Calculated properties

1. triclinic Si3H3OBr7·H2O (space group No. 1): r2SCAN+D4 total (electronic + ionic) dielectric constant 3.6
2. rhombohedral Ca3Fe5O12 (space group No. 146): r2SCAN+U heat of formation -2.04 eV atom⁻¹
3. tetragonal K2NiPdF6 (space group No. 83): r2SCAN+U theoretical density 4.20 g/cm³
4. trigonal FeF2 (space group No. 162): r2SCAN+U V/N 12.1 Å3/atom [observed: FeF2 (P42/mnm): volume = 12.17 Å³/atom (diffraction)]
5. tetragonal LuOBr (space group No. 129): r2SCAN magnetic moment per atom 0.00 μB per atom
6. hexagonal TbGa2 (space group No. 191): PBE (remark: 4f levels left out) calculated band gap 0.00 eV
7. monoclinic Li4TiTcO6 (space group No. 12): r2SCAN site magnetic moment (max.) 1.64 μB, saturation magnetization 0.00 T, energy by which FM order is favored over the best competing order -36.3 meV per magnetic atom
8. tetragonal Ag2BaHg2O4 (space group No. 125): r2SCAN V/N 18.3 Å3/atom [observed: volume = 18.11 Å³/atom (diffraction)]
9. La3Cu2Br2 (space group P-6m2): r2SCAN heat of formation -0.97 eV atom⁻¹
10. zinc-blende CuCl (space group F-43m): r2SCAN+rVV10 magnetic moment per atom 0.00 μB per atom
11. hexagonal NaGdPb (space group No. 194): PBE magnetic moment per atom 0.00 μB per atom
12. monoclinic BaFeO3 (space group No. 12): r2SCAN+U calculated band gap 1.87 eV